Relaxed structures from a DFT study of Ni on Mo's site in MoS2 (R3m)

They can include metastable forms and reference structures, such as a clean host or a free molecule. Learned potentials proposed many of the starting structures, and made any amorphous part.

A periodic cell (Mo15NiS32, charge -4), relaxed in DD-RSH-CAM with forces of up to 0.13 eV/Å left:
48
Lattice="6.3508 -3.6667 -6.1949 0 7.3333 -6.1949 6.3508 3.6667 6.1949" pbc="T T T"
S 3.211 3.648 -7.756
S 9.487 3.649 -7.755
S 6.349 -1.744 -7.722
S 4.772 0.94 -7.739
S 7.927 0.941 -7.739
S 6.349 3.673 -7.744
S 1.595 6.409 -7.679
S 4.78 6.4 -7.746
S 7.92 6.399 -7.745
S 11.104 6.408 -7.68
Mo 4.759 -0.857 -6.192
Mo 7.94 -0.856 -6.191
Mo 3.206 1.852 -6.198
Mo 6.35 1.856 -6.2
Mo 9.494 1.852 -6.197
Mo 1.658 4.495 -6.199
Mo 11.042 4.495 -6.198
Mo 4.774 4.572 -6.2
Mo 7.926 4.572 -6.199
Mo 3.255 7.325 -6.191
Mo 6.35 7.293 -6.196
Mo 9.446 7.326 -6.191
S 6.35 -1.738 -4.661
S 4.772 0.946 -4.652
S 7.927 0.947 -4.652
S 6.35 3.672 -4.656
S 1.595 6.403 -4.71
S 11.104 6.402 -4.708
S 3.212 3.648 -4.641
S 9.487 3.648 -4.64
S 4.784 6.394 -4.644
S 7.917 6.394 -4.643
S 3.148 1.829 -1.512
S 6.349 1.818 -1.519
S 9.549 1.829 -1.513
S 4.749 4.575 -1.524
S 7.948 4.576 -1.524
S 6.348 7.319 -1.519
Mo 4.752 2.741 0.004
Mo 7.947 2.741 0.004
Mo 6.349 5.485 0.002
Ni 6.349 10.33 0
S 3.149 1.829 1.521
S 6.35 1.816 1.525
S 9.549 1.83 1.521
S 4.748 4.579 1.529
S 7.951 4.579 1.529
S 6.35 7.322 1.512

A periodic cell (Mo15NiS32, charge -4, net moment 2 μB), relaxed in DD-RSH-CAM with forces of up to 0.17 eV/Å left:
48
Lattice="6.3508 -3.6667 -6.1949 0 7.3333 -6.1949 6.3508 3.6667 6.1949" pbc="T T T"
S 6.351 -1.784 -7.713
S 4.766 0.93 -7.745
S 7.93 0.932 -7.745
S 3.198 3.647 -7.743
S 9.496 3.648 -7.743
S 6.348 3.653 -7.742
S 1.693 6.386 -7.739
S 4.8 6.39 -7.749
S 7.901 6.389 -7.749
S 11.012 6.386 -7.735
Mo 4.752 -0.866 -6.196
Mo 7.949 -0.862 -6.195
Mo 3.199 1.837 -6.198
Mo 6.348 1.834 -6.201
Mo 9.497 1.84 -6.198
Mo 1.649 4.537 -6.194
Mo 11.047 4.532 -6.193
Mo 4.779 4.564 -6.2
Mo 7.919 4.565 -6.199
Mo 3.282 7.307 -6.192
Mo 6.351 7.292 -6.196
Mo 9.419 7.306 -6.192
S 6.352 -1.783 -4.68
S 6.348 3.653 -4.66
S 4.767 0.934 -4.649
S 7.93 0.936 -4.649
S 3.204 3.643 -4.65
S 9.492 3.643 -4.647
S 1.701 6.378 -4.639
S 4.803 6.385 -4.642
S 7.898 6.385 -4.64
S 11.005 6.378 -4.642
S 3.162 1.821 -1.515
S 6.349 1.82 -1.524
S 9.536 1.819 -1.516
S 4.757 4.582 -1.525
S 7.938 4.58 -1.527
S 6.348 7.353 -1.513
Mo 4.756 2.742 0.002
Mo 7.944 2.741 0.002
Mo 6.35 5.505 0.002
Ni 6.355 10.61 0.008
S 3.16 1.82 1.516
S 6.35 1.819 1.529
S 9.539 1.82 1.515
S 4.756 4.583 1.529
S 7.941 4.581 1.53
S 6.35 7.352 1.515

A periodic cell (Mo15NiS32, charge -2), relaxed in DD-RSH-CAM:
48
Lattice="6.3508 -3.6667 -6.1949 0 7.3333 -6.1949 6.3508 3.6667 6.1949" pbc="T T T"
S 3.205 3.642 -7.751
S 9.493 3.642 -7.752
S 6.349 -1.669 -7.717
S 4.765 0.974 -7.738
S 7.933 0.974 -7.738
S 6.349 3.687 -7.744
S 1.596 6.37 -7.688
S 4.772 6.41 -7.736
S 7.926 6.409 -7.736
S 11.102 6.37 -7.689
Mo 4.795 -0.832 -6.193
Mo 7.906 -0.832 -6.193
Mo 3.189 1.847 -6.193
Mo 9.511 1.847 -6.194
Mo 6.35 1.878 -6.195
Mo 1.644 4.49 -6.198
Mo 11.056 4.49 -6.198
Mo 4.771 4.577 -6.199
Mo 7.928 4.578 -6.199
Mo 3.208 7.306 -6.195
Mo 6.35 7.319 -6.197
Mo 9.492 7.306 -6.197
S 6.35 -1.669 -4.665
S 6.35 3.691 -4.652
S 1.599 6.368 -4.705
S 4.774 6.406 -4.658
S 7.926 6.406 -4.658
S 11.099 6.367 -4.704
S 4.766 0.976 -4.646
S 7.934 0.976 -4.647
S 3.207 3.644 -4.641
S 9.492 3.644 -4.641
S 3.128 1.818 -1.518
S 6.349 1.825 -1.526
S 9.57 1.818 -1.518
S 4.751 4.56 -1.526
S 7.947 4.56 -1.526
S 6.349 7.29 -1.524
Mo 4.744 2.729 0.003
Mo 7.956 2.729 0.002
Mo 6.35 5.464 0.004
Ni 6.35 10.31 0
S 3.13 1.816 1.521
S 6.35 1.822 1.528
S 9.569 1.816 1.521
S 4.751 4.56 1.535
S 7.948 4.56 1.535
S 6.349 7.295 1.52

A periodic cell (Mo15NiS32, charge -2, net moment 2 μB), relaxed in DD-RSH-CAM with forces of up to 0.16 eV/Å left:
48
Lattice="6.3508 -3.6667 -6.1949 0 7.3333 -6.1949 6.3508 3.6667 6.1949" pbc="T T T"
S 11.005 6.364 -7.754
S 6.346 -1.734 -7.72
S 7.937 0.948 -7.739
S 4.763 0.955 -7.74
S 3.187 3.647 -7.741
S 9.51 3.642 -7.739
S 6.348 3.662 -7.741
S 1.684 6.372 -7.749
S 4.792 6.395 -7.739
S 7.902 6.39 -7.74
Mo 7.927 -0.859 -6.196
Mo 4.782 -0.848 -6.195
Mo 3.184 1.836 -6.196
Mo 6.351 1.849 -6.197
Mo 9.517 1.831 -6.195
Mo 1.624 4.531 -6.194
Mo 11.076 4.527 -6.194
Mo 4.773 4.567 -6.199
Mo 7.924 4.564 -6.198
Mo 3.24 7.289 -6.196
Mo 6.349 7.32 -6.196
Mo 9.455 7.276 -6.195
S 6.347 -1.731 -4.667
S 7.938 0.949 -4.65
S 6.349 3.664 -4.656
S 4.793 6.393 -4.653
S 7.9 6.388 -4.65
S 4.763 0.957 -4.649
S 3.192 3.645 -4.649
S 9.506 3.64 -4.649
S 1.689 6.369 -4.637
S 11 6.36 -4.631
S 3.151 1.815 -1.519
S 6.353 1.826 -1.531
S 9.557 1.811 -1.514
S 4.763 4.57 -1.531
S 7.94 4.569 -1.53
S 6.349 7.325 -1.524
Mo 4.757 2.736 0.001
Mo 7.949 2.736 0.002
Mo 6.352 5.488 0.003
Ni 6.339 10.614 0.004
S 3.149 1.814 1.516
S 6.353 1.825 1.534
S 9.559 1.81 1.513
S 4.762 4.569 1.536
S 7.942 4.569 1.536
S 6.35 7.326 1.524

A periodic cell (Mo15NiS32, net moment 4 μB), relaxed in DD-RSH-CAM with forces of up to 0.18 eV/Å left:
48
Lattice="6.3508 -3.6667 -6.1949 0 7.3333 -6.1949 6.3508 3.6667 6.1949" pbc="T T T"
S 6.341 -1.685 -7.771
S 1.7 6.344 -7.764
S 11.053 6.381 -7.753
S 4.758 0.966 -7.735
S 7.947 0.97 -7.73
S 3.211 3.641 -7.737
S 6.362 3.676 -7.731
S 9.517 3.659 -7.728
S 4.807 6.399 -7.739
S 7.924 6.413 -7.731
Mo 4.75 -0.843 -6.2
Mo 7.911 -0.846 -6.201
Mo 3.179 1.836 -6.185
Mo 6.354 1.858 -6.189
Mo 1.649 4.535 -6.197
Mo 4.785 4.578 -6.19
Mo 7.937 4.584 -6.189
Mo 11.081 4.559 -6.188
Mo 3.234 7.27 -6.197
Mo 6.351 7.336 -6.186
Mo 9.483 7.318 -6.187
S 6.346 -1.753 -4.695
S 1.648 6.377 -4.691
S 11.079 6.399 -4.666
S 4.764 0.955 -4.641
S 7.946 0.955 -4.649
S 3.208 3.649 -4.639
S 6.362 3.676 -4.646
S 9.516 3.657 -4.644
S 4.796 6.401 -4.642
S 7.924 6.412 -4.643
S 3.145 1.816 -1.52
S 6.345 1.836 -1.527
S 9.529 1.835 -1.52
S 4.769 4.573 -1.526
S 7.934 4.58 -1.523
S 6.349 7.336 -1.518
Mo 4.751 2.737 0.008
Mo 7.935 2.748 0.012
Mo 3.184 5.505 0.008
Mo 6.35 5.495 0.012
S 3.134 1.812 1.519
S 6.341 1.835 1.548
S 9.54 1.835 1.531
S 4.765 4.569 1.547
S 7.936 4.58 1.549
S 6.354 7.345 1.53
Ni 6.372 3.681 5.989

A periodic cell (Mo15NiS32, charge +2, net moment 2 μB), relaxed in DD-RSH-CAM with forces of up to 0.20 eV/Å left:
48
Lattice="6.3508 -3.6667 -6.1949 0 7.3333 -6.1949 6.3508 3.6667 6.1949" pbc="T T T"
S 6.352 -1.677 -7.796
S 1.711 6.356 -7.782
S 4.751 0.958 -7.725
S 7.957 0.966 -7.73
S 3.194 3.648 -7.722
S 6.355 3.673 -7.733
S 9.515 3.654 -7.715
S 4.811 6.405 -7.746
S 7.914 6.407 -7.731
S 11.027 6.373 -7.742
Mo 4.779 -0.865 -6.199
Mo 7.934 -0.863 -6.213
Mo 6.355 1.855 -6.19
Mo 1.636 4.578 -6.19
Mo 4.781 4.583 -6.19
Mo 7.925 4.579 -6.183
Mo 11.07 4.577 -6.175
Mo 3.237 7.294 -6.211
Mo 9.477 7.292 -6.175
S 6.358 -1.771 -4.697
S 4.757 0.945 -4.654
S 7.952 0.939 -4.657
S 3.194 3.654 -4.652
S 1.642 6.397 -4.688
S 9.508 3.645 -4.643
S 6.349 3.671 -4.641
S 4.788 6.411 -4.642
S 7.902 6.406 -4.633
S 11.019 6.37 -4.635
S 3.176 1.833 -1.54
S 6.36 1.84 -1.535
S 9.538 1.825 -1.518
S 4.781 4.579 -1.531
S 7.929 4.574 -1.528
S 6.351 7.344 -1.516
Mo 6.353 0.011 0.009
Mo 4.77 2.745 0.004
Mo 7.944 2.744 0.013
Mo 3.193 5.495 0.011
Mo 6.355 5.503 0.014
Mo 9.516 5.496 0.01
S 3.158 1.823 1.518
S 9.55 1.829 1.538
S 6.355 7.351 1.542
S 6.352 1.838 1.553
S 4.778 4.57 1.554
S 7.932 4.575 1.556
Ni 6.363 3.691 5.963

A periodic cell (Mo15NiS32, charge -3, net moment 3 μB), relaxed in DD-RSH-CAM with forces of up to 0.18 eV/Å left:
48
Lattice="6.3508 -3.6667 -6.1949 0 7.3333 -6.1949 6.3508 3.6667 6.1949" pbc="T T T"
S 6.354 -1.679 -7.812
S 4.757 0.977 -7.773
S 7.942 0.967 -7.776
S 6.344 3.671 -7.75
S 3.172 3.669 -7.733
S 9.512 3.66 -7.737
S 1.596 6.414 -7.652
S 4.772 6.397 -7.74
S 7.909 6.384 -7.748
S 11.075 6.385 -7.654
Mo 4.789 -0.848 -6.269
Mo 3.19 1.837 -6.206
Mo 6.35 1.845 -6.222
Mo 9.502 1.837 -6.208
Mo 1.629 4.526 -6.157
Mo 11.057 4.506 -6.157
Mo 4.772 4.567 -6.199
Mo 7.919 4.563 -6.199
Mo 3.25 7.321 -6.181
Mo 6.351 7.305 -6.206
Mo 9.442 7.276 -6.185
S 6.358 -1.823 -4.791
S 4.776 0.922 -4.682
S 7.925 0.921 -4.678
S 6.344 3.651 -4.663
S 4.798 6.397 -4.654
S 3.213 3.628 -4.641
S 9.473 3.617 -4.637
S 1.734 6.342 -4.563
S 10.94 6.313 -4.56
S 7.887 6.385 -4.648
S 3.182 1.807 -1.544
S 6.357 1.819 -1.541
S 9.548 1.795 -1.54
S 4.765 4.587 -1.536
S 7.937 4.58 -1.537
S 6.349 7.344 -1.496
Mo 1.609 2.815 -0.063
Mo 4.764 2.743 -0.015
Mo 7.953 2.736 -0.017
Mo 6.354 5.489 0.008
Ni 6.329 10.645 0.237
S 3.156 1.841 1.5
S 6.36 1.823 1.514
S 9.579 1.824 1.484
S 4.752 4.571 1.525
S 7.952 4.562 1.527
S 6.351 7.316 1.545

A periodic cell (Mo15NiS32, charge -1, net moment 3 μB), relaxed in DD-RSH-CAM with forces of up to 0.17 eV/Å left:
48
Lattice="6.3508 -3.6667 -6.1949 0 7.3333 -6.1949 6.3508 3.6667 6.1949" pbc="T T T"
Ni 6.354 3.506 -12.119
S 6.354 -1.678 -7.796
S 4.757 0.971 -7.773
S 6.354 3.681 -7.763
S 4.788 6.409 -7.75
S 7.921 6.409 -7.75
S 3.179 3.676 -7.735
S 9.529 3.676 -7.735
S 1.614 6.423 -7.654
S 11.096 6.424 -7.654
Mo 4.774 -0.849 -6.254
Mo 7.935 -0.85 -6.254
Mo 6.355 1.858 -6.23
Mo 1.64 4.566 -6.164
Mo 4.787 4.579 -6.208
Mo 7.922 4.579 -6.208
Mo 11.07 4.565 -6.163
Mo 3.244 7.296 -6.188
Mo 9.465 7.296 -6.188
S 6.354 -1.743 -4.71
S 4.771 0.943 -4.69
S 7.938 0.943 -4.69
S 3.222 3.636 -4.658
S 9.487 3.636 -4.658
S 6.354 3.662 -4.671
S 4.813 6.403 -4.655
S 7.896 6.403 -4.655
S 1.742 6.343 -4.571
S 10.965 6.342 -4.57
S 6.354 1.833 -1.558
S 1.6 4.638 -1.578
S 4.777 4.587 -1.553
S 7.931 4.587 -1.552
S 3.162 1.822 -1.545
S 9.545 1.822 -1.545
S 6.354 7.369 -1.502
Mo 6.355 0.001 -0.016
Mo 4.769 2.749 -0.022
Mo 7.941 2.749 -0.022
Mo 3.178 5.505 -0.021
Mo 6.355 5.503 -0.003
Mo 9.532 5.505 -0.021
S 3.148 1.849 1.494
S 6.355 1.839 1.518
S 9.561 1.849 1.494
S 4.765 4.576 1.521
S 7.944 4.576 1.521
S 6.355 7.332 1.541

A periodic cell (Mo15NiS32, charge -1, net moment 5 μB), relaxed in DD-RSH-CAM with forces of up to 0.36 eV/Å left:
48
Lattice="6.3508 -3.6667 -6.1949 0 7.3333 -6.1949 6.3508 3.6667 6.1949" pbc="T T T"
Ni 6.35 3.653 -12.298
S 6.348 -1.783 -7.717
S 4.761 0.929 -7.744
S 7.937 0.93 -7.745
S 3.199 3.636 -7.746
S 9.499 3.636 -7.746
S 6.349 3.65 -7.744
S 1.633 6.373 -7.716
S 4.785 6.387 -7.745
S 7.914 6.387 -7.744
S 11.066 6.372 -7.716
Mo 4.757 -0.873 -6.195
Mo 7.943 -0.872 -6.195
Mo 6.35 1.832 -6.203
Mo 1.643 4.531 -6.196
Mo 11.056 4.531 -6.196
Mo 4.777 4.559 -6.201
Mo 7.923 4.559 -6.201
Mo 3.236 7.288 -6.198
Mo 6.35 7.31 -6.201
Mo 9.464 7.288 -6.198
S 4.761 0.934 -4.655
S 7.939 0.935 -4.656
S 3.204 3.632 -4.654
S 6.35 3.65 -4.66
S 9.496 3.632 -4.653
S 4.79 6.385 -4.652
S 7.91 6.385 -4.651
S 6.351 -1.755 -4.646
S 1.663 6.353 -4.645
S 11.036 6.353 -4.644
S 3.158 1.814 -1.525
S 6.349 1.814 -1.539
S 9.54 1.814 -1.525
S 4.763 4.566 -1.539
S 7.935 4.566 -1.539
S 6.349 7.334 -1.524
Mo 4.763 2.733 -0.004
Mo 7.936 2.733 -0.004
Mo 3.168 5.487 -0.007
Mo 6.35 5.48 -0.004
Mo 9.532 5.487 -0.007
S 3.16 1.814 1.519
S 6.35 1.814 1.53
S 9.539 1.813 1.519
S 4.763 4.566 1.532
S 7.936 4.566 1.532
S 6.349 7.334 1.516

A periodic cell (Mo15NiS32, charge +1, net moment 3 μB), relaxed in DD-RSH-CAM with forces of up to 0.12 eV/Å left:
48
Lattice="6.3508 -3.6667 -6.1949 0 7.3333 -6.1949 6.3508 3.6667 6.1949" pbc="T T T"
S 6.363 -1.709 -7.779
S 3.216 3.653 -7.753
S 1.685 6.369 -7.771
S 4.77 0.959 -7.749
S 7.962 0.97 -7.744
S 6.368 3.678 -7.72
S 9.516 3.667 -7.727
S 4.811 6.411 -7.75
S 7.933 6.411 -7.729
S 11.174 6.447 -7.527
Mo 4.74 -0.845 -6.216
Mo 3.189 1.842 -6.199
Mo 6.362 1.845 -6.194
Mo 9.534 1.84 -6.183
Mo 1.646 4.521 -6.212
Mo 11.067 4.513 -6.157
Mo 4.776 4.589 -6.195
Mo 7.946 4.591 -6.177
Mo 3.256 7.318 -6.218
Mo 6.354 7.331 -6.183
Mo 9.437 7.329 -6.152
S 1.58 6.401 -4.75
S 6.339 -1.818 -4.746
S 4.771 0.941 -4.654
S 6.353 3.67 -4.654
S 11.045 6.377 -4.656
S 7.947 0.935 -4.649
S 9.498 3.64 -4.613
S 3.203 3.66 -4.648
S 4.777 6.413 -4.645
S 7.898 6.407 -4.611
S 3.195 1.849 -1.543
S 6.361 1.836 -1.529
S 9.524 1.824 -1.522
S 4.774 4.588 -1.529
S 7.941 4.583 -1.531
S 6.341 7.336 -1.519
Ni 0.342 0.204 -0.146
Mo 1.613 2.821 -0.025
Mo 4.775 2.753 -0.001
Mo 7.944 2.755 0.007
Mo 6.361 5.496 0.008
S 3.177 1.839 1.517
S 6.352 1.841 1.544
S 9.534 1.855 1.54
S 4.775 4.576 1.544
S 7.95 4.587 1.539
S 6.367 7.328 1.538

A periodic cell (Mo15NiS32, charge +1, net moment 3 μB), relaxed in DD-RSH-CAM with forces of up to 0.12 eV/Å left:
48
Lattice="6.3508 -3.6667 -6.1949 0 7.3333 -6.1949 6.3508 3.6667 6.1949" pbc="T T T"
S 6.365 -1.641 -7.793
S 1.682 6.366 -7.764
S 4.765 0.981 -7.731
S 7.967 0.987 -7.732
S 3.203 3.656 -7.732
S 6.368 3.689 -7.729
S 9.532 3.665 -7.725
S 4.808 6.411 -7.737
S 7.935 6.413 -7.726
S 11.076 6.394 -7.721
Mo 4.791 -0.832 -6.199
Mo 7.938 -0.833 -6.211
Mo 3.18 1.843 -6.187
Mo 6.365 1.871 -6.19
Mo 1.624 4.545 -6.195
Mo 11.104 4.547 -6.176
Mo 4.785 4.588 -6.189
Mo 7.947 4.588 -6.183
Mo 3.224 7.281 -6.199
Mo 9.507 7.284 -6.173
S 6.363 -1.723 -4.693
S 4.769 0.969 -4.651
S 7.963 0.962 -4.654
S 1.624 6.402 -4.69
S 3.2 3.662 -4.645
S 6.363 3.685 -4.645
S 9.526 3.654 -4.636
S 4.791 6.413 -4.643
S 7.926 6.41 -4.634
S 11.072 6.378 -4.648
S 3.167 1.829 -1.527
S 6.368 1.836 -1.531
S 9.564 1.825 -1.511
S 4.783 4.57 -1.529
S 7.946 4.568 -1.525
S 6.359 7.318 -1.521
Mo 6.364 0.012 0.012
Mo 4.774 2.738 0.006
Mo 7.957 2.738 0.014
Mo 3.201 5.51 0.009
Mo 6.365 5.488 0.013
S 3.151 1.826 1.517
S 9.575 1.832 1.533
S 4.779 4.564 1.549
S 6.367 7.323 1.543
S 6.361 1.837 1.554
S 7.95 4.568 1.551
Ni 6.395 3.76 5.994

A periodic cell (Mo15NiS32, charge +1, net moment 3 μB), relaxed in HSE06 with forces of up to 0.27 eV/Å left:
48
Lattice="6.3508 -3.6667 -6.1949 0 7.3333 -6.1949 6.3508 3.6667 6.1949" pbc="T T T"
S 6.365 -1.715 -7.754
S 4.769 0.965 -7.732
S 7.961 0.968 -7.734
S 3.189 3.667 -7.734
S 6.366 3.688 -7.735
S 1.584 6.422 -7.706
S 4.787 6.413 -7.737
S 7.947 6.414 -7.734
S 11.157 6.43 -7.688
Mo 4.798 -0.858 -6.199
Mo 7.935 -0.857 -6.205
Mo 3.177 1.84 -6.193
Mo 6.365 1.867 -6.196
Mo 1.606 4.555 -6.189
Mo 4.778 4.587 -6.194
Mo 7.954 4.589 -6.192
Mo 3.195 7.293 -6.2
Mo 9.534 7.293 -6.192
S 6.366 -1.749 -4.682
S 4.773 0.958 -4.66
S 7.958 0.956 -4.661
S 6.365 3.686 -4.652
S 1.587 6.413 -4.685
S 4.78 6.414 -4.653
S 11.133 6.405 -4.669
S 3.195 3.667 -4.65
S 9.534 3.663 -4.647
S 7.946 6.413 -4.648
S 3.167 1.828 -1.532
S 6.366 1.836 -1.537
S 9.565 1.826 -1.526
S 4.78 4.57 -1.534
S 7.949 4.568 -1.533
S 3.191 7.338 -1.537
S 6.363 7.316 -1.529
Ni 0.026 0.125 -0.091
Mo 6.366 0.01 0.002
Mo 4.77 2.736 0.001
Mo 7.96 2.736 0.004
Mo 3.203 5.508 0.002
Mo 6.366 5.485 0.007
Mo 4.774 8.221 0.012
S 3.157 1.824 1.523
S 6.364 1.834 1.544
S 9.573 1.825 1.529
S 4.777 4.566 1.543
S 7.953 4.567 1.545
S 6.367 7.316 1.544

A periodic cell (Mo15NiS32, net moment 2 μB), relaxed in HSE06 with forces of up to 0.13 eV/Å left:
48
Lattice="6.3508 -3.6667 -6.1949 0 7.3333 -6.1949 6.3508 3.6667 6.1949" pbc="T T T"
S 6.375 -1.66 -7.814
S 7.965 0.99 -7.752
S 4.766 0.958 -7.732
S 3.188 3.658 -7.74
S 6.365 3.684 -7.738
S 9.537 3.682 -7.702
S 7.962 6.41 -7.7
S 11.171 6.44 -7.587
Mo 4.814 -0.856 -6.19
Mo 3.18 1.84 -6.195
Mo 6.363 1.862 -6.201
Mo 1.612 4.568 -6.205
Mo 4.775 4.586 -6.205
Mo 7.929 4.578 -6.17
Mo 11.098 4.552 -6.124
Mo 9.512 7.261 -6.096
S 1.546 6.432 -4.759
S 6.371 -1.775 -4.728
S 7.951 0.934 -4.667
S 4.775 0.961 -4.659
S 3.19 3.673 -4.663
S 4.749 6.421 -4.672
S 9.498 3.631 -4.621
S 6.338 3.673 -4.647
S 7.877 6.395 -4.617
S 10.959 6.325 -4.529
S 1.668 -0.952 -1.609
S 4.809 -0.921 -1.557
S 3.199 1.852 -1.567
S 6.389 1.836 -1.533
S 9.58 1.789 -1.475
S 4.786 4.59 -1.532
S 7.948 4.564 -1.522
S 6.338 7.338 -1.507
Ni 0.21 0.188 -0.267
Mo 3.202 -0.018 -0.055
Mo 6.358 0.008 0.003
Mo 4.783 2.749 -0.01
Mo 7.966 2.736 0.024
Mo 1.607 2.814 -0.049
Mo 3.193 5.503 0.008
Mo 6.367 5.492 0.016
S 3.163 1.826 1.491
S 6.357 1.834 1.546
S 4.778 4.568 1.546
S 9.585 1.831 1.56
S 7.957 4.575 1.552
S 6.38 7.333 1.555

A periodic cell (Mo15NiS32, charge -2, net moment 2 μB), relaxed in HSE06:
48
Lattice="6.3508 -3.6667 -6.1949 0 7.3333 -6.1949 6.3508 3.6667 6.1949" pbc="T T T"
S 3.207 3.649 -7.754
S 9.499 3.647 -7.755
S 1.692 6.365 -7.801
S 11.006 6.355 -7.81
S 4.778 0.94 -7.712
S 7.931 0.942 -7.713
S 6.353 3.672 -7.741
S 4.794 6.416 -7.742
S 7.912 6.415 -7.743
S 6.357 -1.84 -7.589
Mo 3.186 1.853 -6.189
Mo 6.356 1.869 -6.177
Mo 9.525 1.853 -6.19
Mo 4.777 4.587 -6.204
Mo 7.931 4.585 -6.205
Mo 3.228 7.303 -6.202
Mo 9.484 7.299 -6.205
Mo 4.78 -0.838 -6.126
Mo 7.935 -0.832 -6.123
S 3.177 3.685 -4.664
S 6.354 3.697 -4.653
S 9.53 3.684 -4.664
S 1.594 6.433 -4.747
S 4.783 6.407 -4.656
S 7.926 6.406 -4.657
S 11.112 6.425 -4.746
S 6.36 -1.641 -4.559
S 4.76 0.998 -4.621
S 7.951 1.002 -4.619
S 6.354 7.315 -1.557
S 3.137 1.842 -1.491
S 6.355 1.845 -1.52
S 9.575 1.842 -1.493
S 4.758 4.576 -1.525
S 7.952 4.575 -1.525
Ni 6.331 10.715 -0.253
Mo 6.354 0.003 0.001
Mo 7.952 2.749 0.017
Mo 4.761 2.751 0.017
Mo 6.356 5.496 -0.005
Mo 4.741 8.211 -0.042
Mo 7.966 8.214 -0.04
S 3.163 1.812 1.543
S 6.356 1.833 1.545
S 9.552 1.811 1.54
S 4.769 4.592 1.542
S 7.943 4.59 1.541
S 6.354 7.351 1.503

A periodic cell (Mo15NiS32, charge -4, net moment 2 μB), relaxed in HSE06 with forces of up to 0.20 eV/Å left:
48
Lattice="6.3508 -3.6667 -6.1949 0 7.3333 -6.1949 6.3508 3.6667 6.1949" pbc="T T T"
S 4.792 6.392 -7.75
S 7.91 6.392 -7.75
S 6.352 -1.793 -7.711
S 4.764 0.93 -7.745
S 7.931 0.934 -7.745
S 3.193 3.653 -7.742
S 6.348 3.658 -7.743
S 9.502 3.655 -7.744
S 1.652 6.396 -7.715
S 11.057 6.4 -7.708
Mo 4.748 -0.872 -6.198
Mo 7.951 -0.865 -6.197
Mo 3.196 1.839 -6.198
Mo 6.348 1.837 -6.202
Mo 9.498 1.844 -6.198
Mo 1.635 4.539 -6.193
Mo 11.06 4.536 -6.192
Mo 4.776 4.569 -6.2
Mo 7.923 4.571 -6.199
Mo 3.272 7.312 -6.191
Mo 6.351 7.29 -6.196
Mo 9.43 7.314 -6.191
S 6.353 -1.801 -4.692
S 4.767 0.932 -4.652
S 7.929 0.936 -4.651
S 3.199 3.648 -4.651
S 6.348 3.656 -4.661
S 1.665 6.386 -4.657
S 11.045 6.39 -4.664
S 9.496 3.65 -4.648
S 4.796 6.387 -4.641
S 7.905 6.388 -4.64
S 3.162 1.82 -1.516
S 6.348 1.818 -1.523
S 9.535 1.821 -1.519
S 4.755 4.581 -1.525
S 7.939 4.579 -1.527
S 6.348 7.341 -1.52
Mo 4.753 2.741 0.002
Mo 7.944 2.741 0.002
Mo 6.349 5.5 0.003
Ni 6.359 10.549 0.015
S 3.16 1.822 1.518
S 6.349 1.817 1.527
S 9.538 1.823 1.519
S 4.753 4.582 1.529
S 7.942 4.58 1.531
S 6.349 7.339 1.524

A periodic cell (Mo15NiS32, charge +1, net moment 1 μB), relaxed in DD-RSH-CAM with forces of up to 0.12 eV/Å left:
48
Lattice="6.3508 -3.6667 -6.1949 0 7.3333 -6.1949 6.3508 3.6667 6.1949" pbc="T T T"
S 6.37 -1.661 -7.82
S 1.736 6.357 -7.817
S 4.772 0.967 -7.73
S 3.214 3.657 -7.73
S 6.372 3.681 -7.735
S 9.526 3.665 -7.702
S 7.931 6.412 -7.721
S 11.034 6.382 -7.701
Mo 4.814 -0.851 -6.198
Mo 3.186 1.841 -6.189
Mo 6.372 1.861 -6.195
Mo 1.665 4.605 -6.196
Mo 4.796 4.589 -6.196
Mo 7.93 4.585 -6.174
Mo 11.073 4.583 -6.151
Mo 9.475 7.28 -6.137
S 6.368 -1.786 -4.726
S 7.963 0.93 -4.663
S 4.781 0.956 -4.656
S 3.213 3.666 -4.656
S 1.634 6.409 -4.716
S 4.784 6.43 -4.657
S 9.507 3.64 -4.633
S 6.354 3.673 -4.641
S 10.962 6.346 -4.577
S 7.887 6.407 -4.616
S 4.83 -0.914 -1.553
S 3.213 1.865 -1.559
S 6.394 1.849 -1.533
S 9.57 1.81 -1.497
S 1.625 4.646 -1.547
S 4.804 4.602 -1.528
S 7.952 4.586 -1.524
S 6.352 7.375 -1.503
Mo 3.241 -0.005 -0.041
Mo 6.372 0.018 0.008
Mo 1.622 2.806 -0.04
Mo 4.798 2.759 -0.004
Mo 7.972 2.754 0.018
Mo 3.204 5.504 0.012
Mo 6.381 5.521 0.016
S 3.182 1.845 1.502
S 9.581 1.833 1.546
S 4.8 4.584 1.549
S 6.371 7.375 1.543
S 6.373 1.849 1.55
S 7.957 4.59 1.555
Ni 6.452 3.734 5.917

A periodic cell (Mo15NiS32, net moment 2 μB), relaxed in DD-RSH-CAM with forces of up to 0.25 eV/Å left:
48
Lattice="6.3508 -3.6667 -6.1949 0 7.3333 -6.1949 6.3508 3.6667 6.1949" pbc="T T T"
S 6.362 -1.61 -7.841
S 1.726 6.338 -7.843
S 4.764 0.977 -7.731
S 7.969 0.999 -7.749
S 3.202 3.649 -7.736
S 6.367 3.685 -7.731
S 9.524 3.671 -7.7
S 7.943 6.407 -7.7
S 11.079 6.394 -7.634
Mo 4.813 -0.835 -6.199
Mo 3.182 1.841 -6.188
Mo 6.364 1.865 -6.195
Mo 1.626 4.565 -6.215
Mo 4.781 4.586 -6.197
Mo 7.925 4.579 -6.163
Mo 11.082 4.545 -6.131
Mo 9.49 7.249 -6.1
S 6.366 -1.757 -4.731
S 7.953 0.934 -4.661
S 4.774 0.965 -4.653
S 3.191 3.673 -4.66
S 1.571 6.423 -4.749
S 4.755 6.424 -4.665
S 9.496 3.627 -4.615
S 6.339 3.672 -4.639
S 7.871 6.395 -4.604
S 10.953 6.324 -4.544
S 4.822 -0.919 -1.551
S 3.204 1.856 -1.563
S 6.392 1.836 -1.527
S 9.58 1.79 -1.474
S 4.789 4.591 -1.526
S 7.949 4.564 -1.516
S 6.338 7.338 -1.507
Ni 0.193 0.154 -0.267
Mo 3.221 -0.018 -0.053
Mo 1.616 2.828 -0.052
Mo 6.362 0.01 0.014
Mo 4.788 2.749 -0.005
Mo 7.967 2.735 0.028
Mo 3.191 5.504 0.014
Mo 6.369 5.497 0.019
S 3.165 1.833 1.489
S 4.783 4.569 1.549
S 6.381 7.342 1.546
S 6.36 1.839 1.554
S 9.594 1.83 1.552
S 7.955 4.575 1.557
